crystal; space group; system; method; remark; result; measured
semi-Heusler copper manganese antimonide; -; -; r²SCAN; -; "modulus of rigidity 39 GPa; E 102 GPa"; -
NaNiAl4As2; R-3m; -; r²SCAN; -; "density ρ 3.74 g/cm^3; energy above the convex hull of competing phases -21 meV/atom; cohesive energy (E_coh) 3.83 eV atom⁻¹; DOS at the Fermi level 0.12 per eV per atom"; -
MgHgSb2; #14; (010) face; r²SCAN; -; surface energy σ 0.3 J m-2; -
NdGeTaO6; #149; -; r2SCANh; 4f levels left out; computed energy band gap 5.0 eV; -
La8(N3)N4F11; #12; -; r2SCANh, of the electrons alone, at long wavelengths; -; "refractive index 1.866; birefringence magnitude 0.240"; -
Fe2Co7Si3; #71; -; r²SCAN; -; "maximum atomic magnetic moment μ_max 3.00 μ_B; magnetisation μ0M 1.36 T; absolute DOS spin polarization at EF 61 %; lowest energy among non-FM spin configurations, referenced to FM 109 meV per magnetic atom"; -
K3Na4Mn12Ga4As12Te4; #164; -; r²SCAN; -; "modulus of rigidity 19 GPa; E 47 GPa"; -
CsLiZn2Te3; #131; -; DD-r2SCANH with spin-orbit coupling; -; energy by which the lowest direct gap exceeds the band gap with the DD-r2SCANH functional 0.20 eV; -
LiAsSeS; #9; -; DD-r2SCANH with spin-orbit coupling; -; computed energy band gap 1.6 eV; -
BaPd5Sb4; P4/n; (310) surface; r²SCAN; -; surface energy σ 0.5 J m-2; -
Ti2Nb3MoC6; #12; -; r2SCAN with the coupling to phonons; -; r2SCAN Sommerfeld coefficient 21.48 mJ/(mol K²); -
LiAl3H; #129; -; r²SCAN; -; "net transport spin polarization along the majority-spin direction 0.00 %; lowest plasma frequency ωp along any direction 2.07 eV; largest principal plasma frequency 9.92 eV; ρ0λ 9.4 10⁻¹⁶ Ω m²; ρλ figure of merit along the optimum axis 6.5 10⁻¹⁶ Ω m²; ρλ along the worst axis 94.9 10⁻¹⁶ Ω m²"; -
half-Heusler TaIrSn; -; -; DD-r2SCANH with spin-orbit coupling; -; computed energy band gap 1.4 eV; optical gap 2.4 eV (diffuse reflectance)
GeSiBr; P-3m1; -; rev-vdW-DF2; -; "density ρ 3.83 g/cm^3; energy above the convex hull of competing phases 42 meV/atom"; -
karrooite (MgTi2O5); Cmcm; -; TASK; -; computed offset of the lowest direct gap above the band gap from the TASK meta-GGA 0.05 eV; -
carborundum; #173; (11-20) face; r²SCAN; -; surface energy σ 2.6 J m-2; SiC (phase not stated): mean surface energy 2.8 J/m² (ceramic)
Ca2PtInGaAs3; #164; (01-12) face; r2SCAN+rVV10; perhaps lowered by a distortion; surface energy σ 0.9 J m-2; -
CaDy3Mn4B16; #6; double counting: fixed, bands: r2scan, kelvin: 600; r2SCAN+DMFT at 600 K with a fixed double counting, paramagnetic, with an assumed rate for phonons; -; ρ_DMFT(600 K) 238 uOhm cm; -
ScSbO4; #109; -; r²SCAN; -; "κL along a at 300 K (BTE, r2SCAN) 18.39 W m-1 K-1; r2SCAN lattice thermal conductivity κL in the b direction at 300 K from the phonon Boltzmann equation 18.39 W m-1 K-1; lattice thermal conductivity along the c axis at 300 K (BTE, r2SCAN) 22.05 W m-1 K-1; phonon mean free path at 50% cumulative lattice thermal conductivity at 300 K (BTE, r2SCAN) 74.5 nm; isotope-pure κph at T = 300 K, averaged over directions (BTE, r2SCAN) 19.68 W m-1 K-1; proportion of heat-carrying phonon scattering due to four-phonon interactions in an r2SCAN BTE calculation at 300 K 3.1 %"; -
B2AsP; #115; temperature: 300; Boltzmann equation in r2SCAN+rVV10; -; "mean phonon thermal conductivity κph at 300 K calculated using r2SCAN with van der Waals corrections 417.9 W m-1 K-1; κ_lat along the lowest-conductivity axis (T = 300 K, BTE, r²SCAN) 352.99 W m-1 K-1; ratio of largest to smallest principal lattice thermal conductivity at 300 K from the phonon Boltzmann equation at the r²SCAN level 1.28; average relative linewidth ⟨Γ/ω⟩ at 300 K from the r2SCAN phonon Boltzmann equation 0.10 %; r2SCAN BTE coherent share of κ_lat at 300 K 0.03 %"; -
Cs2NaZrTeI5; #79; -; HSE06; -; computed energy band gap 2.3 eV; -
Y2GaRuO6; #14; double counting: following, bands: r2scan, kelvin: 600, wavelength: 633; r2SCAN+DMFT at 600 K with no U on the anions; as a metal, which may be false; "PM-state gap in the DMFT optical-response calculation 0.0 eV; DMFT reflectance at 633 nm 17 %; α(633 nm) from DMFT 0.7 per μm; ∫σ_DMFT(ω)dω/∫σ_band(ω)dω for ħω below 0.5 eV 5 %; α_sol (flat metal surface, DMFT) 83 %; DMFT luminous transmittance of a 10 nm thick metallic film 90 %"; -
Ni4VO4(PO4)F2; #14; -; r2SCAN+U; -; bulk modulus 129 GPa; -
wurtzite-derived Mg2SbN3; -; gap: HSE06, wavelength: 193, period: 100, width: 30, height: 150; Meep, on r2SCAN with the gap of HSE06; -; "wire-grid PER at 193 nm 36.3 dB; WGP transmittance at 193 nm 20 %"; -